Computed values

compound; symmetry; system; method; remark; result; observed
LaRh4Ge2; P42/mnm; neutral La vacancy, 28-atom cell; PBEsol; -; electronic DOS in a window of about ±0.4 eV centered on the Fermi energy 0.690 states/eV per atom; -
TaNbWAl9; No. 42; Si_{Al} defect (next to 8 Al, 2 Nb, 1 Ta and 1 W), 1 out of 27; r²SCAN+SOC; -; electronic DOS in a window of about ±0.4 eV centered on the Fermi energy 0.331 states/eV per atom; -
H2VO3; No. 15; -; HSE06+D3(BJ); doubtful; calculated maximum gap around the Fermi energy 3.135 eV; -
La2AgSi; -; thin film exposing the (010) face, thickness ≈ 9 Å, indices referred to the ordered cell, Au substituted for the outermost Ag; PBEsol; -; "mean nearest-neighbour (NN) spacing 2.876 Å; distance between the outermost atomic planes 6.614 Å; distance from a substituent to the closest unsubstituted atom of the slab 2.853 Å"; -
InNiGe(110) slab; No. 216; 4.2 Å thick film; r2SCAN; -; "mean nearest-neighbour (NN) spacing 2.446 Å; z_max − z_min of the slab's atomic positions 2.576 Å; shortest interatomic distance 2.369 Å"; -
Ba2CoReO6; No. 225; Tc_{Re} defect, 1 out of 4; r²SCAN+rVV10; not the ground state; "net μ_spin per cell 14 μB; maximum site-projected spin moment 2.702 μB"; -
Ca3SbBr3; No. 221; Sn_{Sb} defect, 1 out of 4; PBEsol; -; ΔE_sub 2.13 eV; -
Pt2SSe3; No. 156; Br_{Se} defect (site 1 of 3), dopant: Br, 8.33%; r²SCAN+rVV10; -; electronic DOS in a window of about ±0.4 eV centered on the Fermi energy 0.289 states/eV per atom; -
SrLa3Ti4O12; Pmm2; -; PBEsol+DMFT; -; "max. long-lived d moment (PM state) 0.338 μB; largest instantaneous d-shell moment m_inst 1.326 μB"; -
Ba4SbBr5(010) slab; No. 12; 7.4 Å thick film; r2SCAN; -; conduction band minimum below the vacuum level 2.07 eV; -
AlGa3O4; No. 5; -; MACE-MPA-0 (machine-learned potential); -; "arithmetic mean of the Voigt and Reuss shear moduli 41.06 GPa; E_Hill 106.9 GPa; highest Γ-point phonon frequency of the simulation cell 632.5 1/cm; mixing energy relative to GaO and AlO in the Immm structure -24.37 meV atom⁻¹; Poisson's ratio (Hill) 0.302; longitudinal sound velocity v_l (polycrystalline) 5.571 km s⁻¹"; -
HfSnPt2Se8; No. 10; Rh_{Pt} defect (site 2 of 2), 1 out of 4; LDA; doubtful: it includes the strain energy of another functional's geometry; ΔE_sub -0.12 eV; -
AuAl(100) slab; No. 140; 13.1 Å thick film; PBEsol+D3(BJ); doubtful: it includes the strain energy of another functional's geometry; surface energy σ 1.04 J/m2; -
LaScTiIr2; No. 119; Hf_{Sc} defect, 1 out of 5; HSE06; doubtful: the average over energy may be far from the value at the Fermi level itself, and can even change the other way; electronic DOS in a window of about ±0.4 eV centered on the Fermi energy 0.761 states/eV per atom; -
FeCo5Ga6(001) slab; No. 71; 18.1 Å thick film; PBEsol; -; surface energy σ 1.89 J/m2; -
TaMoC2; No. 123; -; r2SCAN; -; "crystallographic density D_x 11.58 g cm⁻³; mean nearest-neighbour (NN) spacing 2.207 Å; mean interatomic distance between tantalum and its 6 nearest neighbouring atoms 2.209 Å; mean interatomic distance between molybdenum and its 6 nearest neighbouring atoms 2.209 Å"; -
SnSe; -; Sb substituting for Sn in a sheet, 1 in 18; N12-SX; doubtful; "net μ_spin per cell 1 μB; maximum site-projected spin moment 0.240 μB"; -
Ta2Au; No. 140; -; MACE-MPA-0 (machine-learned potential); -; heat of formation 0.14 eV atom⁻¹; -
Ni3AgAl4; No. 123; neutral Ni_{Ag} defect, 32-atom host supercell; r2SCAN; -; "average outward breathing displacement of the defect's nearest neighbours -0.072 Å; largest atomic shift in the host crystal 0.132 Å"; -
CrPd6In; No. 123; neutral Pd_{In} defect, 32-atom host supercell; MVS; -; "electronic DOS in a window of about ±0.4 eV centered on the Fermi energy 0.998 states/eV per atom; net μ_spin per cell 0.000 μB; maximum site-projected spin moment 3.524 μB"; -
CaIrAlGa5; No. 99; -; SevenNet-0 (machine-learned potential); -; "S-wave velocity of the polycrystalline material 1.302 km s⁻¹; Debye temperature from elastic constants 164.0 K"; -
WMo4Ge10(010) slab; No. 69; 8.2 Å thick film; r2SCAN; -; vacuum work function 4.50 eV; -
IrRhNiAl3; No. 156; neutral V_{Rh} defect, 36-atom supercell, referenced to the pure elements; r2SCAN; -; formation energy 1.52 eV; -
pentaniobium trisilicide (Nb5Si3); No. 193; Ge_{Si} defect, 1 out of 12; PET-OMAD-S (machine-learned potential); -; ΔE_sub 0.40 eV; -
La2Rh4InSn3; No. 115; neutral In_{i} defect, 30-atom host supercell; PBEsol; -; largest atomic shift in the host crystal 2.413 Å; -
Hf3Pt2Se10; No. 12; -; rVV10; -; bulk modulus K 35 GPa; -
La2Cu8AlIn; No. 71; -; SevenNet-0 (machine-learned potential); -; bulk modulus K 91 GPa; -
Zn2NI(100) slab; No. 62; 9.5 Å thick film; r2SCAN; -; conduction band minimum below the vacuum level 4.27 eV; -
InCr4NiSe8; No. 216; neutral In_{i} defect, 28-atom host supercell; v2-sregTM; doubtful; "electronic DOS in a window of about ±0.4 eV centered on the Fermi energy 0.305 states/eV per atom; spin polarization ratio near the Fermi energy 39.51 %; net μ_spin per cell 24.12 μB; maximum site-projected spin moment 3.050 μB"; -
MgAg2Cu; I4/mmm; (100) surface, 6.0 Å film; r2SCAN; -; calculated E_g 0.00 eV; -
NbFeGe; Pnma; (001) surface, 10.5 Å film; PBEsol+SOC; -; "electronic DOS in a window of about ±0.2 eV centered on the Fermi energy 0.829 states/eV per atom; maximum site-projected spin moment 2.460 μB; maximum magnitude of the site-projected orbital moment 0.085 μB"; -
IrSn4(100) slab; No. 125; 9.5 Å thick film; LDA; -; calculated E_g 0.00 eV; bulk IrSn4 (I41/acd): band gap 0 eV (a metal, no gap)